DFT results

When Li4CuTeO6 (C2) is calculated with r2SCAN meta-GGA, the electron effective mass m* is 16.00 m_e.
We ran r2SCAN meta-GGA on CoPd5As (P4/mmm) and found that its imaginary part of the interband dielectric function at 3 eV is 13 and its imaginary part of the interband dielectric function at 5 eV is 4.8.
We ran r²SCAN+rVV10 on Au2SnTe (P21/m) and found that its real part of the relative permittivity at 633 nm is -2.6 and its dielectric loss factor ε″ at 633 nm wavelength is 25.
When RhPdPt4 (Fddd) is calculated with r2SCAN meta-GGA, the g(EF) is 1.43 per eV per atom.
We ran r²SCAN+U on LaUO4 (R-3m) and found that its electron effective mass m* is 15.00 m_e.
We ran r2SCAN meta-GGA on ScCrPoO6 (P-31c) and found that its principal EFG component Vzz at the Sc site is 0.38 ×10²¹ V/m², its (Vxx − Vyy)/Vzz at the Sc site is 0.77, its magnitude of the Sc quadrupole coupling constant is 2.03 MHz, its maximum scandium nuclear quadrupole resonance (NQR) frequency is 0.407 MHz, its principal EFG component Vzz at the Cr site is -0.65 ×10²¹ V/m² and its (Vxx − Vyy)/Vzz at the Cr site is 0.16.
We ran r2SCAN meta-GGA on PdSi (P4/nmm) and found that its shortest Pd–Si bond length is 2.45 Å.
We ran r2SCAN meta-GGA on Sc4NiZn2Ga (R-3m) and found that its imaginary part of the interband dielectric function at 0.5 eV is 71, its imaginary part of the interband dielectric function at 0.75 eV is 20, its imaginary part of the interband dielectric function at 1 eV is 11, its imaginary part of the interband dielectric function at 1.25 eV is 10, its imaginary part of the interband dielectric function at 1.5 eV is 15 and its imaginary part of the interband dielectric function at 2 eV is 15.
We ran r2SCAN meta-GGA on Ta4W3Mo (Pmmm) and found that its V/N is 16.8 Å³ per atom.
We ran r2SCAN meta-GGA on HfNi3 (P63/mmc) and found that its distance between nearest nickel atoms is 2.45 Å and its shortest Hf–Ni bond length is 2.62 Å.
We ran r2SCAN meta-GGA on HoRuB2 (Pnma) and found that its average Bader volume of Ho is 13.9 Å3, its average Bader volume of Ru is 16.7 Å3 and its average Bader volume of B is 9.2 Å3.
When Cu8Ge3 (C2/m) is calculated with r2SCAN meta-GGA, the reflectivity at 450 nm is 57 %, the reflectivity at 550 nm is 67 %, the reflectivity at 633 nm is 74 % and the reflectivity at 650 nm is 75 %.
When Nb2WGa2 (P4/mbm) is calculated with r2SCAN meta-GGA, the distance between nearest gallium atoms is 2.44 Å, the shortest Nb–Ga bond length is 2.58 Å and the shortest W–Ga bond length is 2.66 Å.
We ran r²SCAN+rVV10 on Cu2C3N3H5I2 (P-1) and found that its V/N is 14.4 Å³ per atom. Experiment gives it a volume of 15.11 Å³/atom (293 K, diffraction).
We ran r²SCAN + SOC on Ba2PoO4 (I4/mmm) and found that its valence-band spin splitting is 0.00 meV, its VB spin-splitting coefficient α is 0.00 eV Å, its spin-splitting energy ΔE (CB) is 0.00 meV and its spin-splitting coefficient α for conduction electrons is 0.00 eV Å.
When rock-salt DySe is calculated with r2SCAN meta-GGA, the shear modulus of elasticity is 35.6 GPa, the Young's modulus E is 94.3 GPa, the Poisson's ratio σ is 0.32, the crystallographic density Dx is 8.52 g/cm3, the bulk modulus B is 89.3 GPa and the universal elastic anisotropy (AU) is 5.7.